First-principles data

With DFT-HSE06, we obtain for tetragonal Mg-Sc compound Mg5Sc3 [#139] (remark: doubtful: it includes the strain energy of another functional's geometry) an E_form of -0.03 eV per atom. Calculations on GeSiC2 [P-4m2] (+3% biaxial strain in the (001) plane, other dimensions held) with mBEEF yield a strain energy per atom of 31.01 meV per atom and an average in-plane stress (tensile positive) of 14.68 GPa. Calculations on tetragonal sodium indium sulfide NaInS2 [#122] with HSEsol+SOC yield an electron effective mass of 0.28 m₀. With DFT-PBEsol, we obtain for Rb2HgO2 [I4/mmm] (-3% biaxial strain in the (110) plane) a unit-cell parameter a of 4.099 Å, a lattice parameter c of 13.77 Å, a volumetric mass density of 5.798 g cm⁻³, a nearest-neighbor distance averaged over all atoms of 2.239 Å, a shortest Rb–neighbor distance in the first coordination shell of 2.646 Å and a d_max from Rb to its first coordination shell of 2.986 Å. Experimentally, unstrained Rb2HgO2 (I4/mmm) has a = 4.13, c = 14.19 Å (powder, diffraction).